Simulation summary

We ran DFT-PBE on Pt4GeSi3 (R3m) and found that its formation energy per atom is -0.5 eV per atom.

When MgZnO₂ (R3̄m) (-0.75% biaxial strain in the (0001) plane) is calculated with rigid-ion Morse (force field), the energy difference ΔE with respect to the unstrained lattice is 1.239 meV/atom and the average in-plane stress (tensile positive) is -2.876 GPa.

We ran DFT (LDA) on Cr₂Nb₂C₃Si (P3m1) (+1% biaxial strain in the (0001) plane) and found that its net magnetization is 0.2 μB/atom.

When NiZrO₃ (R3c) is calculated with DFT-r2SCAN, the formation energy per atom is -2.7 eV per atom.

We ran DFT-r2SCAN on PdPb2 (I4/mcm) (-1% biaxial strain in the (001) plane) and found that its atomic volume is 23 Å³/atom. In experiments on unstrained PdPb2 (I4/mcm), the volume is 22.95 Å³/atom (diffraction).

When SiS2 (Pa-3) is calculated with PET-MAD-S 1.6 (machine-learned potential) (remark: doubtful: it includes the strain energy of another functional's geometry), the formation energy per atom is -0.2 eV per atom. Experimentally, SiS2 (Ibam) has a formation enthalpy of -250.6 kJ/mol (298 K).

When Ge2BiSbTe5 (Cm) is calculated with DFT-PBE, the shortest Te nearest-neighbour distance is 2.731 Å and the maximum distance from Te to its first-shell neighbors is 3.486 Å.

When rock salt RbH (Fm3̄m) is calculated with DFT-r2SCAN, the ε∞ (isotropic average) is 2.637, the directionally averaged long-wavelength refractive index is 1.624 and the signed birefringence (nε − nω) is 0.000.